Formula, Space group, System, Method, Remark, Result, experiment
Rb₂MnF₅, P4/mmm, -, PBEsol, -, heat of formation -2.69 eV atom⁻¹, -
CdHgSTe, P3m1, "+1.5% biaxial strain in the (11-20) plane, other dimensions held", PET-MAD-S 1.6 (machine-learned potential), without LO-TO splitting, highest optical phonon frequency at Γ 225 1/cm, -
stibnite-type bismuth sulfide, -, -, CHGNet 0.3.0+D3(BJ) (machine-learned potential), -, mean atomic volume 23.2 Å³ per atom, volume = 25.36 Å³/atom (diffraction)
Au2GeSe3, Cc, -, PBEsol, -, mean atomic volume 23.7 Å³ per atom, -
CoNi₃, I4/mmm, -, r2SCAN+rVV10, -, total magnetic moment per atom 1.03 μB/atom, "Co0.25Ni0.75 (alloy, Fm-3m): saturation moment per atom = 0.89 μB"
PbBiAsSe5, P-1, -, HSE06, -, K0 14 GPa, -
Y₂Ni₂O₇, Fd-3m, -, PBEsol, -, K0 204 GPa, -
Ni7Cd, Fm-3m, on the lattice of Ni7Zn, TM, doubtful, total magnetic moment per atom 0.40 μB/atom, -
La3RhIn3Sn2, P-62m, -, r2SCAN, -, heat of formation -0.83 eV atom⁻¹, -
TaMoRu₂Ni₂Si₆, Cm, "under uniaxial strain of +3% in the [001] direction, other dimensions fixed", r2SCAN, -, "near-Fermi-level density of states (DOS, window half-width ≈ 0.4 eV) 0.364 states/eV per atom; ΔE vs. the undeformed cell 9.274 meV/atom; σ (uniaxial, tension positive) 6.709 GPa", -
MoCu₃S₄, P-43m, -, LAK, -, "near-Fermi-level density of states (DOS, window half-width ≈ 0.2 eV) 0.516 states/eV per atom; spin polarization P close to the Fermi level 99.98 %; largest atomic spin magnetic moment 0.765 μ_B", -
Zr₂BiAs, R-3m, -, AM05, -, K0 104 GPa, -
B20 iron monosilicide, -, -1.5% (110) biaxial strain, HSEsol, -, energy at which optical absorption first reaches 10 per micrometre 1.460 eV; spectral reflectance at 589 nm 45.80 %; refractive index at 589 nm 4.804; imaginary part of the refractive index at 589 nm 1.329; refractive index at 193 nm 3.072; imaginary part of the refractive index at 193 nm 1.898, -
Rb₂SBr₄, I4/mmm, -, HSE06, -, calculated minimum direct band gap 3.180 eV, -
V5Ru4Co, P4/mmm, -, BLYP, doubtful: it includes the strain energy of another functional's geometry, heat of formation -0.19 eV atom⁻¹, -
Mn₂Pd₄InSn, R-3m, ferromagnetic order, PBEsol+SOC, -, "near-Fermi-level density of states (DOS, window half-width ≈ 0.4 eV) 0.491 states/eV per atom; largest atomic spin magnetic moment 3.852 μ_B; largest single-atom μ_orb (magnitude) 0.012 μ_B", -